{"formula": "GaInN4Sc2", "sg": "Pm, No. 6", "xc": "DFT-HSE06", "theoretical band gap [eV]": 2.8}
{"formula": "HP1-S2Si", "case": "+0.8% [010] uniaxial strain", "xc": "N12-SX", "theoretical smallest direct gap [eV]": 4.595}
{"formula": "HfO3Zn", "sg": "R3c, No. 161", "xc": "B1WC", "theoretical smallest direct gap [eV]": 5.196}
{"formula": "BaF6Si", "sg": "Fm-3m, No. 225", "case": "under biaxial strain of +1.5% in the (001) plane", "xc": "DFT-PBEsol", "static dielectric constant": 5}
{"formula": "CrHf2N3", "sg": "Immm, No. 71", "case": "under biaxial strain of +1.5% in the (001) plane", "xc": "OFR2", "density of states within about 0.2 eV of the Fermi level [states/eV per atom]": 0.273, "spin polarisation near the Fermi level [%]": -21.90, "largest spin moment on one atom [μB]": 2.700}
{"formula": "NiAs-type CuSn", "case": "under biaxial strain of +2% in the (0001) plane", "xc": "DFT-r2SCAN", "strain normal to the (0001) plane [%]": -1.207}
{"formula": "S3Se4Sn7", "sg": "R3m, No. 160", "xc": "DFT-PBEsol", "density [g/cm³]": 5.867, "mean distance to the nearest neighbour [Å]": 2.918, "lattice constant a [Å]": 4.145, "lattice constant c [Å]": 70.93, "mean distance from the Sn site to its 6 nearest neighbours [Å]": 2.930}
{"formula": "SrCaRuH6", "sg": "F-43m", "xc": "DFT (LDA)", "bulk modulus [GPa]": 61}
{"formula": "Cd4MgS3Te2", "sg": "R3m, No. 160", "xc": "DFT-HSE06", "theoretical smallest direct gap [eV]": 0.856}
{"formula": "Hg2Pb4Se3Te3", "sg": "Cm, No. 8", "xc": "SevenNet-l3i5 (machine-learned potential)", "formation energy [eV per atom]": -0.3}
{"formula": "Ti3Zn2Ga", "sg": "P4/mmm", "case": "+1.5% biaxial strain in the (001) plane, other dimensions held", "xc": "PET-OMat-S (machine-learned potential)", "remark": "without LO-TO splitting", "highest zone-center phonon [cm⁻¹]": 236}
{"formula": "MoSi2-type PdTi2", "case": "under biaxial strain of -4.5% in the (100) plane", "experiment": "unstrained PdTi2 (I4/mmm): volume 16.00 Å³/atom (diffraction)", "xc": "DFT-HSE06", "volume [Å³ per atom]": 15}
{"formula": "CuIn4AlSe8", "sg": "P-42m", "xc": "DFT (LDA)", "remark": "doubtful: the gap is so narrow that the bands may be inverted", "electron effective mass [electron masses]": 0.07}
{"formula": "Rh2ZnGa", "sg": "P4/mmm", "xc": "DFT-HSE06", "elastic Debye temperature [K]": 421.2}
{"formula": "HgMg3S4", "sg": "P-43m, No. 215", "xc": "PET-OMAD-S (machine-learned potential)", "remark": "without LO-TO splitting", "highest zone-center phonon [cm⁻¹]": 342}
{"formula": "PtRhTa", "sg": "Imm2, No. 44", "xc": "PET-OMAD-S (machine-learned potential)", "lowest optical phonon at the zone centre (negative if imaginary) [cm⁻¹]": 103.3}